AlLa2As3 (P-6m2, #187) was studied in GGA-PBEsol, where its a-axis length equals 4.080 Å, its c-axis length equals 10.57 Å, its crystal density equals 5.771 g cm⁻³, its average distance from each atom to its closest neighbor equals 2.903 Å, its min. La–1NN distance equals 3.009 Å and its largest La–ligand distance in the first coordination shell equals 3.361 Å.
Within r2SCAN meta-GGA, Ag3Cu3Sn2 (Pmm2) (-1% biaxial strain in the (001) plane) is found to have an a-axis length of 4.467 Å, a lattice parameter b of 5.830 Å, a c-axis length of 5.069 Å, a crystal density of 9.456 g cm⁻³, an average distance from each atom to its closest neighbor of 2.754 Å and a min. Sn–1NN distance of 2.756 Å.
Within r2SCAN meta-GGA, CuTi (P-6m2, #187) is found to have an a-axis length of 2.693 Å, a c-axis length of 4.522 Å, a crystal density of 6.515 g cm⁻³, an average distance from each atom to its closest neighbor of 2.693 Å, a min. Ti–1NN distance of 2.693 Å and a largest Ti–ligand distance in the first coordination shell of 2.744 Å. When CuTi (amorphous) is measured, the density is 6.25 g/cm³.
ordered Ga0.2Al0.8P (R3m, #160) (+2% isotropic strain within the (0001) plane) was studied in GGA-PBEsol, where its a-axis length equals 3.942 Å, its c-axis length equals 46.82 Å, its crystal density equals 2.629 g cm⁻³, its average distance from each atom to its closest neighbor equals 2.369 Å, its min. Al–1NN distance equals 2.367 Å and its largest Al–ligand distance in the first coordination shell equals 2.398 Å.
NbScO4 (Cmmm, #65) (under uniaxial strain of -0.75% in the [100] direction) was studied in GGA-PBE, where its a-axis length equals 6.651 Å, its lattice parameter b equals 6.916 Å, its c-axis length equals 3.142 Å, its crystal density equals 4.638 g cm⁻³, its average distance from each atom to its closest neighbor equals 2.003 Å and its min. Nb–1NN distance equals 1.958 Å.
Within GGA-PBEsol, Cd2SnSe2Te (P3m1, #156) (external pressure of 3 GPa) is found to have an a-axis length of 4.092 Å, a c-axis length of 9.927 Å, a crystal density of 7.256 g cm⁻³, an average distance from each atom to its closest neighbor of 2.844 Å, a min. Se–1NN distance of 2.797 Å and a largest Se–ligand distance in the first coordination shell of 2.913 Å.
Within GGA-PBE, NiCoC2O6 (R-3, #148) is found to have an a-axis length of 4.661 Å, a c-axis length of 14.95 Å, a crystal density of 4.207 g cm⁻³ and an average distance from each atom to its closest neighbor of 1.460 Å.
Within GGA-PBE, Ni2CoB3 (Amm2, #38) (+3% isotropic strain within the (001) plane) is found to have an a-axis length of 9.232 Å, a lattice parameter b of 3.019 Å, a c-axis length of 7.141 Å, a crystal density of 6.966 g cm⁻³, an average distance from each atom to its closest neighbor of 1.934 Å and a min. Co–1NN distance of 2.072 Å.
low quartz (SiO2) (+0.5% isotropic strain within the (0001) plane) was studied in GGA-PBEsol, where its a-axis length equals 4.972 Å, its c-axis length equals 5.438 Å, its crystal density equals 2.571 g cm⁻³, its average distance from each atom to its closest neighbor equals 1.621 Å, its min. Si–1NN distance equals 1.621 Å and its largest Si–ligand distance in the first coordination shell equals 1.624 Å. In the lab, unstrained SiO2 (low quartz (α-quartz), P3121) shows a = 4.913 Å. In the lab, unstrained SiO2 (β-quartz (low-temperature, trigonal), P3121) shows a density of 2.65 g/cm³ (298 K).
Within GGA-PBE, cubic ZrO2 (external pressure of 3 GPa) is found to have an a-axis length of 5.101 Å, a crystal density of 6.168 g cm⁻³ and an average distance from each atom to its closest neighbor of 2.209 Å. In experiments on ZrO2 (cubic, Fm-3m) at ambient pressure, a = 5.11 Å and the density is 5.9 g/cm³ (stabilised with CaO).
Within GGA-PBE, ordered Mg0.5Zn0.5Se (P4/mmm, #123) is found to have an a-axis length of 3.848 Å, a c-axis length of 5.446 Å, a crystal density of 5.099 g cm⁻³, an average distance from each atom to its closest neighbor of 2.721 Å, a min. Zn–1NN distance of 2.721 Å and a largest Zn–ligand distance in the first coordination shell of 2.723 Å.
Within GGA-PBEsol, Ta2O5 (Pmm2, #25) (+1.2% isotropic strain within the (001) plane) is found to have an a-axis length of 3.880 Å, a lattice parameter b of 7.398 Å, a c-axis length of 6.144 Å, a crystal density of 8.321 g cm⁻³, an average distance from each atom to its closest neighbor of 1.947 Å and a min. O–1NN distance of 1.926 Å. Experiment gives unstrained Ta2O5 (phase not stated) a density of 8.2 g/cm³ (given as specific gravity).
Within GGA-PBE, SiGe (I-4m2) is found to have an a-axis length of 3.960 Å, a c-axis length of 16.81 Å, a crystal density of 3.805 g cm⁻³ and an average distance from each atom to its closest neighbor of 2.414 Å.
ZnBeS2 (R3m, #160) was studied in GGA-PBEsol, where its a-axis length equals 3.606 Å, its c-axis length equals 17.76 Å, its crystal density equals 3.451 g cm⁻³, its average distance from each atom to its closest neighbor equals 2.151 Å, its min. Zn–1NN distance equals 2.269 Å and its largest Zn–ligand distance in the first coordination shell equals 2.303 Å.
Al4NPAs2 (Cm, #8) (-3% isotropic strain within the (001) plane) was studied in r2SCAN meta-GGA, where its a-axis length equals 13.36 Å, its lattice parameter b equals 3.643 Å, its c-axis length equals 6.517 Å, its crystal density equals 3.520 g cm⁻³, its average distance from each atom to its closest neighbor equals 2.146 Å and its min. P–1NN distance equals 2.285 Å.
Within GGA-PBEsol, HfWTi2O8 (Pmmm) (+2.4% biaxial strain in the (001) plane) is found to have an a-axis length of 3.089 Å, a lattice parameter b of 6.760 Å, a c-axis length of 6.658 Å, a crystal density of 7.000 g cm⁻³, an average distance from each atom to its closest neighbor of 2.011 Å and a min. W–1NN distance of 1.988 Å.
Within GGA-PBE, NiYSi (Pnma, #62) is found to have an a-axis length of 6.869 Å, a lattice parameter b of 4.160 Å and a c-axis length of 7.158 Å. Measurements on NiYSi (Pnma) find a = 6.865, b = 4.154, c = 7.201 Å (Guinier powder X-ray diffraction, on the paper's own axes).
Within GGA-PBE, CuAu-ordered GaAlN2 (P-4m2) (-1% biaxial strain in the (001) plane) is found to have an a-axis length of 3.136 Å, a c-axis length of 4.509 Å, a crystal density of 4.670 g cm⁻³, an average distance from each atom to its closest neighbor of 1.916 Å, a min. N–1NN distance of 1.901 Å and a largest N–ligand distance in the first coordination shell of 1.962 Å.
Pd9Cr2Zr (I4/mmm, #139) was studied in GGA-PBE, where its a-axis length equals 3.968 Å and its c-axis length equals 23.63 Å.
cubic double perovskite TaYBa2O6 (external pressure of 2.5 GPa) was studied in r2SCAN meta-GGA, where its a-axis length equals 8.414 Å, its crystal density equals 7.143 g cm⁻³, its average distance from each atom to its closest neighbor equals 2.208 Å and its mean distance between the tantalum site and the 6 closest atoms equals 1.986 Å. In the lab, TaYBa2O6 (Fm-3m) at ambient pressure shows a = 8.42 Å (laboratory powder X-ray diffraction).
Within GGA-PBE, NbN (Fm-3m, #225) (external pressure of 2.5 GPa) is found to have an a-axis length of 4.411 Å, a crystal density of 8.275 g cm⁻³, an average distance from each atom to its closest neighbor of 2.205 Å, a min. N–1NN distance of 2.205 Å, a largest N–ligand distance in the first coordination shell of 2.205 Å and a relative change in volume ΔV/V_0 of -0.797 %. As measured, NbN (fcc, Fm-3m) at ambient pressure has a = 4.388 Å. As measured, NbN (δ, cubic, B1 (rock-salt), Fm-3m) at ambient pressure has a density of 8.47 g/cm³ (calculated from X-ray lattice constants).
Within GGA-PBEsol, α-LiFeO2-type InLiO2 is found to have an a-axis length of 4.339 Å, a c-axis length of 9.268 Å, a crystal density of 5.852 g cm⁻³, an average distance from each atom to its closest neighbor of 2.174 Å, a min. O–1NN distance of 2.174 Å and a largest O–ligand distance in the first coordination shell of 2.179 Å. In the lab, it shows a = 4.312, c = 9.342 Å (single crystal, diffraction).
Al2Ga2B3As7 (I-4m2, #119) (external pressure of 5 GPa) was studied in GGA-PBEsol, where its a-axis length equals 3.634 Å, its c-axis length equals 37.53 Å, its crystal density equals 5.028 g cm⁻³, its average distance from each atom to its closest neighbor equals 2.211 Å, its min. Al–1NN distance equals 2.359 Å and its largest Al–ligand distance in the first coordination shell equals 2.379 Å.
pyrite RuS2 (Pa-3) (at 6 GPa) was studied in r2SCAN meta-GGA, where its a-axis length equals 5.575 Å, its crystal density equals 6.332 g cm⁻³ and its average distance from each atom to its closest neighbor equals 2.222 Å. As measured, RuS2 (C2 (pyrite type), Pa-3) at ambient pressure has a = 5.57 Å. As measured, RuS2 (C2 type, Pa-3) at ambient pressure has a density of 6.14 g/cm³.
Within GGA-PBEsol, SnGaAg6 (Pmm2, #25) (-1.5% isotropic strain within the (001) plane) is found to have an a-axis length of 4.613 Å, a lattice parameter b of 5.762 Å, a c-axis length of 5.143 Å, a crystal density of 10.15 g cm⁻³, an average distance from each atom to its closest neighbor of 2.834 Å and a min. Sn–1NN distance of 2.872 Å.
In3GaTe2Se2 (P3m1) (-1.5% uniaxial strain along [1-100]) was studied in PBE+D3(BJ), where its a-axis length equals 4.078 Å, its c-axis length equals 16.88 Å, its crystal density equals 5.598 g cm⁻³, its average distance from each atom to its closest neighbor equals 2.692 Å, its min. Ga–1NN distance equals 2.623 Å and its largest Ga–ligand distance in the first coordination shell equals 2.689 Å.
Co8Nb2TaTi (R3m, #160) (-1.5% isotropic strain within the (0001) plane) was studied in r2SCAN meta-GGA, where its a-axis length equals 4.629 Å, its c-axis length equals 23.28 Å, its crystal density equals 10.22 g cm⁻³, its average distance from each atom to its closest neighbor equals 2.436 Å, its min. Nb–1NN distance equals 2.683 Å and its largest Nb–ligand distance in the first coordination shell equals 2.917 Å.
Sn2SiC (R3m, #160) was studied in r2SCAN+rVV10, where its a-axis length equals 3.628 Å, its c-axis length equals 20.92 Å, its crystal density equals 5.798 g cm⁻³, its average distance from each atom to its closest neighbor equals 2.143 Å, its min. Si–1NN distance equals 1.815 Å and its largest Si–ligand distance in the first coordination shell equals 1.815 Å.
Within GGA-PBEsol, SnBiSbTe4 (I-4m2) is found to have an a-axis length of 6.171 Å, a c-axis length of 12.35 Å, a crystal density of 6.779 g cm⁻³ and an average distance from each atom to its closest neighbor of 3.070 Å.
Within GGA-PBEsol, Bi2PbZn (P4/mmm, #123) is found to have an a-axis length of 3.898 Å, a c-axis length of 7.047 Å, a crystal density of 10.71 g cm⁻³ and an average distance from each atom to its closest neighbor of 3.195 Å.
Within GGA-PBE, cubic MoZnSr2O6 (external pressure of 7.5 GPa) is found to have an a-axis length of 7.886 Å, a crystal density of 5.857 g cm⁻³, an average distance from each atom to its closest neighbor of 2.095 Å, a min. Mo–1NN distance of 1.905 Å, a largest Mo–ligand distance in the first coordination shell of 1.905 Å and a relative change in volume ΔV/V_0 of -4.843 %.
Within GGA-PBEsol, FeSi-type OsSi (P213) (+2% biaxial strain in the (111) plane) is found to have an a-axis length of 4.790 Å, a crystal density of 13.20 g cm⁻³, an average distance from each atom to its closest neighbor of 2.389 Å, a min. Os–1NN distance of 2.360 Å, a largest Os–ligand distance in the first coordination shell of 2.449 Å and a relative change in the (111) interplanar spacing of -1.041 %. Measurements on unstrained OsSi (FeSi type, P213) find a density of 13.71 g/cm³. Measurements on unstrained OsSi (P213) find a = 4.729 Å.